compound  space group  system  functional  remark  result  observed
CdMg4S2Se3  I-4m2, tetragonal  -  PBEsol  -  elastic stiffness coefficient c33 60.53 GPa; elastic stiffness coefficient c44 24.00 GPa; VRH Poisson's ratio 0.362; longitudinal acoustic velocity (polycrystalline average) 4.675 km/s; v_t (polycrystal) 2.177 km/s; Θ_D (elastic) 249.5 K  -
NaIn3P2Te2  P-4m2  -  PBEsol  -  hole conductivity effective mass (directional harmonic mean) 0.796 mₑ  -
BaLaNiAsO6  Cm  -  PBEsol  -  average distance from the As site to its 6 nearest neighbors 1.872 Å  -
C5H12O4  I-4, tetragonal  P = 6 GPa  r²SCAN+D3(BJ)  -  volume per atom 6 Å³ per atom  C5H12O4 (I-4) at ambient pressure: volume = 7.49 Å³/atom (15 K, diffraction)
LiSeAsS  Cm, monoclinic  (100) in-plane biaxial strain of +1%  PET-OMat-S (machine-learned potential)  -  volume per atom 21 Å³ per atom  -
HfNbW2Si2  Amm2  -  MACE-MPA-0 (machine-learned potential)  -  lowest ω_opt(Γ) (< 0 if imaginary) 38.14 cm-1  -
Pt-Ag compound PtAg3  Pm-3m, cubic  -  r2SCAN  -  volume per atom 17 Å³ per atom  -
L12 AgCu3  Pm-3m  -  HSE06  -  volume per atom 14 Å³ per atom  -
molybdenum carbide (MoC2)  P6/mmm, hexagonal  constrained to the MoB2 lattice  MS2  -  DOS near E_F (about ±0.2 eV) 0.727 states/eV per atom; average v_F 5.767 10⁵ m/s  -
magnesium cadmium zinc sulfide (Mg3Cd2Zn3S8)  Cm, monoclinic  P = 12 GPa  LDA  -  calculated lowest direct bandgap 1.946 eV  -
Y4SnPTe2  Imma, orthorhombic  C2/m atomic arrangement with 46% mixed pairs  MACE-MPA-0 (machine-learned potential)  -  heat of formation -1.3 eV atom⁻¹  -
molybdenum tantalum sulfide (Mo2TaS6)  C2/m, monoclinic  -  r²SCAN+rVV10  -  volume per atom 19 Å³ per atom  -
Ta-Fe compound Ta7Fe  Im-3m, cubic  -  HSE06  -  heat of formation 0.2 eV atom⁻¹  -
rubidium thallium zinc phosphide (RbTlZn2P2)  P-3m1, trigonal  -  PBEsol  -  elastic stiffness coefficient c33 55.43 GPa; elastic stiffness coefficient c44 18.99 GPa; VRH Poisson's ratio 0.243; longitudinal acoustic velocity (polycrystalline average) 3.814 km/s; v_t (polycrystal) 2.221 km/s; Θ_D (elastic) 254.1 K  -
VSCl  C2/m, monoclinic  ε_[010] = -0.8%, uniaxial  rev-vdW-DF2  -  calculated energy band gap 0.0 eV  -
Ti-Mn-Au compound Ti2Mn3Au  P6_3/mmc, hexagonal  -  PBEsol  -  bulk modulus B 217 GPa  -
tantalum manganese germanide (TaMnGe)  P-62m, hexagonal  -  PBEsol  -  heat of formation -0.3 eV atom⁻¹  -
V-Mn compound V4Mn  R-3m, rhombohedral  constrained to the V4W lattice  LDA  -  DOS near E_F (about ±0.2 eV) 1.294 states/eV per atom  -
Cu-Au-Sn compound CuAuSn  I4/mmm, tetragonal  ε_[100] = +3.6%, uniaxial  r2SCAN  -  DOS near E_F (about ±0.2 eV) 0.295 states/eV per atom; energy relative to the unstrained structure 5.468 meV atom⁻¹; uniaxial stress σ (positive in tension) 2.902 GPa  -
ZnTe  Pnma  -  B3PW91  -  calculated energy band gap 2.2 eV  ZnTe (F-43m): band gap = 2.26 eV
NiAs-type MgTe  P63/mmc  +2% uniaxial strain along [11-20]  PBEsol  -  hole conductivity effective mass (directional harmonic mean) 0.284 mₑ; energy relative to the unstrained structure 1.850 meV atom⁻¹; uniaxial stress σ (positive in tension) 1.139 GPa  -
CH7Ga3O  P-1, triclinic  -  HSE06+D3(BJ)  doubtful  hole conductivity effective mass (directional harmonic mean) 0.971 mₑ  -
lutetium scandium indium nitride (LuSc2InN4)  P2/m, monoclinic  -  WC  -  electron effective mass m* 0.24 mₑ  -
Pt-Sn compound Pt5Sn2  P4/mmm, tetragonal  ε_[110] = +1%, uniaxial  PBEsol  -  volume per atom 17 Å³ per atom  -
andalusite (Al2SiO5)  -  -  LAK  -  strong optical absorption onset E_onset at 10 μm⁻¹ 8.104 eV; reflectance at 589 nm 5.425 %; n at 589 nm 1.607; extinction coefficient κ (λ = 589 nm) 0.000; n at 193 nm 1.776; extinction coefficient κ (λ = 193 nm) 0.038  refractive index = 1.63 (andalusite, at 589 nm, birefringent)
Cr3NbHf2N6  P3m1  at 2.5 GPa  rMGGAC  doubtful  DOS near E_F (about ±0.4 eV) 0.270 states/eV per atom; spin polarization P close to the Fermi level -15.13 %; largest local spin magnetic moment μ_spin 2.627 μB  -
SiO2  I41/amd  -1% uniaxial strain along [100]  DD-RSH-CAM  -  calculated energy band gap 11.8 eV  unstrained SiO2 (amorphous, fused silica): band gap = 9.0 eV (298 K)
TiSnPt2S8  C2/m  +1.6% uniaxial strain along [001], other dimensions held  SCAN  -  calculated energy band gap 0.6 eV  -
CoIr2Al2  I4/mmm  -  PBEsol  -  density 11.89 g/cm^3; mean nearest-neighbour distance 2.572 Å; unit cell dimension a 2.787 Å; length of lattice vector c 17.89 Å; average distance from the Ir site to its 12 nearest neighbors 2.647 Å  -
Ta-Cu-Al compound TaCu6Al5  Cmmm, orthorhombic  (001) in-plane biaxial strain of +0.8%  PET-OMAD-S (machine-learned potential)  -  volume per atom 13 Å³ per atom  -
indium bismuth antimonide (In2BiSb)  P2_1/m, monoclinic  (100) in-plane biaxial strain of -0.75%  HSE06  -  calculated energy band gap 0.0 eV  -
scandium antimonide  P6_3/mmc, hexagonal  starting from the wurtzite structure  r2SCAN  -  density 4.410 g/cm^3; mean nearest-neighbour distance 2.887 Å; unit cell dimension a 5.001 Å; length of lattice vector c 5.796 Å; minimum distance from Sc to any other atom 2.887 Å  -